Within HSE06@PBE, Sr<sub>2</sub>GaTaO<sub>6</sub> (strontium gallium tantalate) in I4/m is found to have a calculated smallest direct gap of 6.022 eV.
YScSi<sub>2</sub>O<sub>7</sub> in C2 (under biaxial strain of -1% in the (001) plane) was studied in PBE, where its mean atomic volume equals 12.4 A^3/atom.
cubic perovskite cadmium titanate in Pm-3m was studied in SevenNet-l3i5 (machine-learned potential), where its mean atomic volume equals 11.7 A^3/atom. Measurements on it find a volume of 10.55 Å³/atom (diffraction).
Cd<sub>4</sub>HgSe<sub>2</sub>Te<sub>3</sub> in Imm2 (under biaxial strain of -1% in the (100) plane) was studied in PBEsol, where its energy difference ΔE with respect to the unstrained lattice equals 1.535 meV atom⁻¹ and its mean in-plane stress σ<sub>∥</sub> (positive = tensile) equals -0.689 GPa.
Within PBEsol, HfAu<sub>2</sub> in I4/mmm (under 8 GPa pressure) is found to have a DOS near E<sub>F</sub> (about ±0.2 eV) of 0.449 states/eV per atom and an avg. Fermi velocity v<sub>F</sub> of 3.053 10⁵ m/s.
MgIn<sub>3</sub> in Pm-3m was studied in r²SCAN, where its DOS near E<sub>F</sub> (about ±0.2 eV) equals 0.357 states/eV per atom and its avg. Fermi velocity v<sub>F</sub> equals 13.65 10⁵ m/s.
ZnCl<sub>2</sub> (zinc chloride) in R-3m (lattice parameters set to MnCl<sub>2</sub> values) was studied in mBJ (remark: doubtful), where its reciprocal of the direction-averaged inverse hole effective mass equals 2.198 m₀.
TaVSi<sub>2</sub> in R-3m was studied in PBEsol, where its formation enthalpy equals -0.06 eV per atom.
MnFe<sub>2</sub>NiB<sub>2</sub> in Cmm2 was studied in SevenNet-l3i5 (machine-learned potential), where its formation enthalpy equals -0.32 eV per atom.
Within SevenNet-l3i5+D3(BJ) (machine-learned potential), LaLiH<sub>2</sub>F<sub>2</sub> in R3m (remark: without LO-TO splitting) is found to have a highest Γ-point phonon frequency of 1295 cm-1.
W<sub>2</sub>NiAl<sub>5</sub> in P4/mmm was studied in MACE-MPA-0 (machine-learned potential), where its single-crystal elastic constant C11 equals 189.1 GPa, its single-crystal elastic constant C12 equals 193.8 GPa, its single-crystal elastic constant C13 equals 107.6 GPa, its single-crystal elastic constant C33 equals 311.8 GPa and its single-crystal elastic constant C44 equals 91.31 GPa.
Within LDA, CuTiO<sub>2</sub> in R-3m is found to have a mean atomic volume of 10.6 A^3/atom.
WZrS3Se in P3m1 (+2.4% biaxial strain in the (0001) plane, other dimensions held) was studied in PBE+D3(BJ), where its energy difference ΔE with respect to the unstrained lattice equals 15.32 meV atom⁻¹ and its mean in-plane stress σ<sub>∥</sub> (positive = tensile) equals 4.981 GPa.
Ag2S in Cmcm (-0.8% biaxial strain in the (001) plane) was studied in SCAN, where its calculated band gap equals 1.42 eV. Experimentally, unstrained Ag2S (low-temperature monoclinic, P21/c) has a band gap of 1.0 eV (298 K).
Au<sub>4</sub>NI in I-4m2 was studied in PET-MAD-S 1.6 (machine-learned potential) (remark: without LO-TO splitting), where its highest Γ-point phonon frequency equals 504 cm-1.
Within SCAN, TaW<sub>3</sub>Ag in Cm (under 5 GPa pressure) is found to have a DOS near E<sub>F</sub> (about ±0.2 eV) of 0.599 states/eV per atom.